Calculated properties

- WSnTe₄ (space group P3m1), at 4.5 GPa: rev-vdW-DF2 (remark: doubtful: the result may have an error that comes from the set-up or the analysis) density of states within about 0.2 eV of the Fermi level 0.580 states/eV per atom
- ScHf4N5 (space group I4/m), -3% uniaxial strain along [110], other dimensions held: PBE calculated band gap 0.0 eV
- KLuS₂ (space group R3̄m): revTPSS hole mass (harmonic mean over directions) 0.465 m_e
- RbV₂O₅ (space group Pmmn): r²SCAN formation energy -2.6 eV per atom
- SnZnO₂ (space group R3m): r²SCAN formation energy -1.2 eV per atom
- Bi₂Te₂Se (space group R3̄m), -4.5% biaxial strain in the (0001) plane, other dimensions held: PBE+D3(BJ) (remark: without LO-TO splitting) highest zone-center phonon 164 cm⁻¹; vs measured: unstrained Bi2Te2Se (R-3m): highest zone-centre phonon = 157.7 cm⁻¹ (8 K, Raman scattering)
- AlBNP (space group P6̄m2), on the lattice of GaBNP: r2SCAN+D3(BJ) hole mass (harmonic mean over directions) 0.253 m_e
- ordered AlAs₀.₅P₀.₅ (space group P4̄m2): PBE+D3(BJ) calculated smallest direct gap 1.488 eV
- ordered Mg₀.₅Zn₀.₅O (space group P3m1), at 6 GPa: HSE06@PBE calculated smallest direct gap 3.740 eV; vs measured: Mg0.5Zn0.5O (alloy, P63mc): band gap = 4.5 eV (film)
- PtO₂, freestanding sheet, +1.6% biaxial strain in its plane: MACE-MPA-0+D3(BJ) (machine-learned potential) lowest optical phonon at the zone centre (negative if imaginary) 443.4 cm⁻¹
- Sr2HfPbO6 (space group I4/m): MACE-MPA-0 (machine-learned potential) (remark: without LO-TO splitting) highest zone-center phonon 724 cm⁻¹
- ordered In₀.₅Ga₀.₅Te, freestanding sheet: HSEsol calculated smallest direct gap 1.843 eV
- Eu2SnP2 (space group Ibam): PBE+U largest spin moment on one atom 6.720 μB
- RbLaSn₂O₆ (space group P4/mmm): SevenNet-l3i5 (machine-learned potential) formation energy -2.1 eV per atom
- BaAl2SnO6 (space group R32), at 2.5 GPa: HSE06@PBE calculated smallest direct gap 1.719 eV
- ordered Ta₀.₅Nb₀.₅C (space group C2/m): PBE density 10.99 g/cm³, mean distance to the nearest neighbour 2.234 Å, lattice constant a 10.51 Å, lattice constant b 3.168 Å, lattice constant c 5.491 Å, β of the conventional cell 100.0 °